r2SCAN+rVV10 gives Ta substituting for Nb (site 5 of 8) in Nb2CN in Pm (1 in 16) (remark: doubtful: the cells may differ in a second way, such as a distortion that only some of them made, so their differences needn't come from the stated change) a mean density of states in a window of roughly ±0.4 eV centred on EF of 0.342 states/eV per atom. SevenNet-0 (machine-learned potential) predicts that neutral N in an interstitial position in CaF2-type CoSi2 (24-atom cell, Si-rich) has a defect formation energy of 1.36 eV. rev-vdW-DF2 predicts that Bi substituting for Te (next to 3 Ti) in TiMoTe4 in P-6m2 (1 in 16) has a mean density of states in a window of roughly ±0.4 eV centred on EF of 0.501 states/eV per atom. DFT (PBEsol) predicts that a Ge-for-Si substitution in Mn5Si3-type Si3Ti5 (1 in 12) has a substitutional energy of 0.17 eV. DFT (PBEsol) gives the (100) surface of Ni2GeSi in P21 (4.6 Å film) a mean NN distance of 2.328 Å, a slab thickness between the outermost nuclei of 3.203 Å and a shortest interatomic distance of 2.268 Å. DFT (LDA) gives a sheet of HfSnS2Se2 (remark: doubtful) a work function of 6.38 eV. DFT (PBE) gives CsNaH2O2 in Pm a largest normal-mode wavenumber at the simulation cell's Brillouin-zone center of 3750 cm-1. hybrid DFT (HSE06) predicts that the (11-20) surface of In3Ga2P2As3 in R3m (6.2 Å film) has an electron affinity of 4.42 eV. HSE06@PBE predicts that the (100) surface plane of α-CsF2H (6.1 Å film) has a computed bandgap of 8.39 eV. DFT (PBE) predicts that PbZrO3 in P4mm has an average volume per atom of 15.0 A^3/atom. When PbZrO3 (Pbam) is measured, the volume is 14.25 Å³/atom (300 K, diffraction). hybrid DFT (HSE06) gives the (11-20) surface plane of ordered Sc0.5Al0.5N in P3m1, no. 156 (6.7 Å film) a computed bandgap of 3.25 eV. DFT (PBEsol) predicts that LaSbO4 in Pbcn (remark: without LO-TO splitting) has a highest phonon wavenumber at q = 0 (without LO–TO splitting) of 684 cm-1. HSE06@PBE predicts that a sheet of α-GeSe in Pnma, no. 62 (4 layers) has an electron affinity of 3.52 eV. In experiments on GeSe (Pnma), the electron affinity is 4.27 eV (ionisation energy less the band gap). DFT (PBEsol) gives GeSSe in P2/m, no. 10 a computed bandgap of 0.00 eV. hybrid DFT (HSE06) gives a (11-20) film of AlSb (about 11 Å thick, with As for the outermost Sb) an ionization potential (IP) of 5.65 eV. EAM (force field) predicts that the (100) surface plane of Mo5W2 in C2/m, no. 12 (14.0 Å film) has a surface energy per unit area of 3.17 J/m2.